Computed values

r2SCAN50 predicts that a substitutional Hf impurity at the Al site (Hf_Al) in chalcopyrite AgAlTe2 (1/10 substitution) (remark: doubtful) has a calculated maximum bandgap in the neighbourhood of the Fermi energy of 3.694 eV. As measured, undoped AgAlTe2 (I-42d) has a band gap of 2.27 eV (300 K, room-temperature measurement quoted from Tell et al.). r2SCANh gives Bi substituting for Ge in Ni2GeO4 (I41/amd) (1 in 4) (remark: doubtful: the moment doesn't fit the electron count, so bands are partly filled on this k-mesh) a calculated maximum bandgap in the neighbourhood of the Fermi energy of 1.109 eV, a calculated energy gap between occupied and unoccupied states of 0.000 eV, a cell spin magnetic moment of 15.5 μB and a largest atomic spin magnetic moment of 1.694 μB. AM05 predicts that a substitutional Ge impurity at the Al site (Ge_Al) (site 2 of 2) in defect chalcopyrite HgAl2S4 (1/16 substitution) has a calculated maximum bandgap in the neighbourhood of the Fermi energy of 1.797 eV and a calculated energy gap between occupied and unoccupied states of 0.000 eV. HSE12s predicts that a substitutional Au impurity at the Cd site (Au_Cd) (site 2 of 3) in ordered Mg0.125Cd0.875O (P3m1, #156) (1/21 substitution) has a calculated maximum bandgap in the neighbourhood of the Fermi energy of 1.389 eV, a calculated energy gap between occupied and unoccupied states of 1.389 eV, a cell spin magnetic moment of 1 μB and a largest atomic spin magnetic moment of 0.384 μB. rev-vdW-DF2 predicts that the neutral Bi vacancy (V_Bi) (site 2 of 2) in SnGeBi2Te5 (R3m, #160) (36-atom host supercell) has a calculated maximum bandgap in the neighbourhood of the Fermi energy of 0.342 eV and a calculated energy gap between occupied and unoccupied states of 0.000 eV. HSE06 hybrid DFT gives a neutral Mn-on-Ca antisite (site 3 of 5) in Ca5MnP4 (Cm) (30-atom cell) (remark: not the ground state) a calculated maximum bandgap in the neighbourhood of the Fermi energy of 1.417 eV, a calculated energy gap between occupied and unoccupied states of 1.417 eV, a cell spin magnetic moment of 20 μB and a largest atomic spin magnetic moment of 4.608 μB. HSE06 hybrid DFT predicts that a substitutional Ga impurity at the Zn site (Ga_Zn) in Rb2ZnAsH (P2_1/m, #11) (1/6 substitution) has a calculated maximum bandgap in the neighbourhood of the Fermi energy of 1.005 eV, a calculated energy gap between occupied and unoccupied states of 1.005 eV, a cell spin magnetic moment of 1 μB and a largest atomic spin magnetic moment of 0.046 μB. HSE06 hybrid DFT gives In substituting for Os in Cs2K2OsO4 (C2/m) (1 in 4) a calculated maximum bandgap in the neighbourhood of the Fermi energy of 1.252 eV, a calculated energy gap between occupied and unoccupied states of 0.047 eV, a cell spin magnetic moment of 5 μB and a largest atomic spin magnetic moment of 0.982 μB. PBEsol0 gives a substitutional Sb impurity at the Pb site (Sb_Pb) in YCuPbS3 (Pnma, #62) (1/8 substitution) (remark: doubtful: the cells may differ in a second way, such as a distortion that only some of them made, so their differences needn't come from the stated change) a calculated maximum bandgap in the neighbourhood of the Fermi energy of 1.837 eV and a calculated energy gap between occupied and unoccupied states of 1.837 eV. HSE06 hybrid DFT gives the neutral Sb self-interstitial (Sb_i) in RbSbS2 (P-1, #2) (32-atom host supercell) a calculated maximum bandgap in the neighbourhood of the Fermi energy of 1.541 eV and a calculated energy gap between occupied and unoccupied states of 0.000 eV. B3PW91 gives a substitutional Ca impurity at the Mg site (Ca_Mg) in NaMgIrH6 (F-43m, #216) (1/4 substitution) a calculated maximum bandgap in the neighbourhood of the Fermi energy of 5.023 eV and a calculated energy gap between occupied and unoccupied states of 5.023 eV. r2SCAN meta-GGA gives the neutral Se vacancy (V_Se) in Cs2Mn3Se4 (Ibam, #72) (36-atom host supercell) (remark: not the ground state) a calculated maximum bandgap in the neighbourhood of the Fermi energy of 0.910 eV and a calculated energy gap between occupied and unoccupied states of 0.910 eV. HSE06 hybrid DFT predicts that Ba2CaS3 (P-3m1, #164) has a calculated maximum bandgap in the neighbourhood of the Fermi energy of 3.080 eV and a calculated energy gap between occupied and unoccupied states of 3.080 eV. DFT-LDA predicts that the neutral Cd vacancy (V_Cd) in MgCdZn4Te6 (P3m1, #156) (48-atom host supercell) has a calculated maximum bandgap in the neighbourhood of the Fermi energy of 0.859 eV and a calculated energy gap between occupied and unoccupied states of 0.000 eV. HSE06 hybrid DFT gives ScZnGaO4 (Imma, #74) a calculated maximum bandgap in the neighbourhood of the Fermi energy of 4.495 eV and a calculated energy gap between occupied and unoccupied states of 4.495 eV. r2SCANh predicts that ReO2F3 (P2_1/c, #14) has a calculated maximum bandgap in the neighbourhood of the Fermi energy of 4.978 eV and a calculated energy gap between occupied and unoccupied states of 4.978 eV. DFT (PBEsol) predicts that a substitutional P impurity at the N site (P_N) (4-fold site) in Li4Ca3Si2N6 (C2/m, #12) (1/12 substitution) has a calculated maximum bandgap in the neighbourhood of the Fermi energy of 2.055 eV and a calculated energy gap between occupied and unoccupied states of 2.055 eV. HSE06 hybrid DFT gives MgCdZnO3 (C2/m, #12) a calculated maximum bandgap in the neighbourhood of the Fermi energy of 2.249 eV and a calculated energy gap between occupied and unoccupied states of 2.249 eV. r2SCAN meta-GGA predicts that a substitutional Ag impurity at the Cd site (Ag_Cd) (site 3 of 4) in Cd4Zn2S3Te3 (P1, #1) (1/8 substitution) has a calculated maximum bandgap in the neighbourhood of the Fermi energy of 0.696 eV and a calculated energy gap between occupied and unoccupied states of 0.000 eV. HSE06 hybrid DFT predicts that a substitutional Bi impurity at the As site (Bi_As) (next to 3 Ga and 1 In) in ordered In0.5Ga0.5As (Pmm2, #25) (1/12 substitution) has a calculated maximum bandgap in the neighbourhood of the Fermi energy of 0.411 eV and a calculated energy gap between occupied and unoccupied states of 0.411 eV. In the lab, In0.5Ga0.5As (alloy, F-43m) shows a band gap of 0.72 eV (polycrystal, 300 K, direct, n = 5e16 to 2.5e18 cm-3, photoconductivity). HSE06 hybrid DFT gives Cr substituting for Cd in CdCN2 (R-3m) (1 in 8) a calculated maximum bandgap in the neighbourhood of the Fermi energy of 2.325 eV, a calculated energy gap between occupied and unoccupied states of 0.000 eV, a cell spin magnetic moment of 4 μB and a largest atomic spin magnetic moment of 3.652 μB. DFT (PBEsol) predicts that the neutral Ge vacancy (V_Ge) (6-fold site) in HfGe4SiN8 (R3m, #160) (28-atom host supercell) (remark: doubtful: the moment doesn't fit the electron count, so bands are partly filled on this k-mesh) has a calculated maximum bandgap in the neighbourhood of the Fermi energy of 0.888 eV and a calculated energy gap between occupied and unoccupied states of 0.000 eV. PBEsol+D3 gives CaAl2Te4 (Cccm, #66) a calculated maximum bandgap in the neighbourhood of the Fermi energy of 1.494 eV and a calculated energy gap between occupied and unoccupied states of 1.494 eV. TM gives P substituting for O (4-fold site) in fergusonite LuNbO4 (C2/c) (12.5% P) (remark: doubtful) a calculated maximum bandgap in the neighbourhood of the Fermi energy of 0.858 eV. DD-r2SCANH gives a substitutional Cd impurity at the Tl site (Cd_Tl) in CsTlCl2 (R3m, #160) (Cd doping level: 25%) (remark: doubtful) a calculated maximum bandgap in the neighbourhood of the Fermi energy of 3.025 eV. HSE06 hybrid DFT gives Ba8BO15 (Cm) a calculated maximum bandgap in the neighbourhood of the Fermi energy of 2.716 eV, a calculated energy gap between occupied and unoccupied states of 0.575 eV and a largest atomic spin magnetic moment of 0.081 μB. HSE06 hybrid DFT predicts that KNaNbOF5 (P4/nmm, #129) has a calculated maximum bandgap in the neighbourhood of the Fermi energy of 6.467 eV and a calculated energy gap between occupied and unoccupied states of 6.467 eV. HSE06 hybrid DFT gives a substitutional Sb impurity at the Te site (Sb_Te) (next to 4 Hg) in ordered Mg0.2Cd0.4Hg0.4Te (F222, #22) (1/15 substitution) a calculated maximum bandgap in the neighbourhood of the Fermi energy of 0.803 eV and a calculated energy gap between occupied and unoccupied states of 0.000 eV. DFT (PBEsol) gives a neutral S-on-Te antisite (site 2 of 2) in Pb4SSeTe2 (P2/m) (32-atom cell) a calculated maximum bandgap in the neighbourhood of the Fermi energy of 0.365 eV and a calculated energy gap between occupied and unoccupied states of 0.365 eV. HSE06 hybrid DFT gives neutral P on the Ga site (P_Ga) (site 4 of 4) in Ga4Al2N5P (Cm, #8) (36-atom host supercell) a calculated maximum bandgap in the neighbourhood of the Fermi energy of 0.968 eV and a calculated energy gap between occupied and unoccupied states of 0.968 eV. optPBE-vdW gives Pt substituting for Si (site 1 of 2) in alpha-Si3N4 (P31c) (1 in 12) (remark: doubtful) a calculated maximum bandgap in the neighbourhood of the Fermi energy of 1.595 eV. Experiment gives undoped Si3N4 (P31c) an optical gap of 5.6 eV (powder, diffuse reflectance edge). HSE06 hybrid DFT gives Sb substituting for Zn in La2ZnCrO6 (R-3) (1 in 4) a calculated maximum bandgap in the neighbourhood of the Fermi energy of 2.215 eV, a calculated energy gap between occupied and unoccupied states of 0.000 eV, a cell spin magnetic moment of 11 μB and a largest atomic spin magnetic moment of 2.698 μB.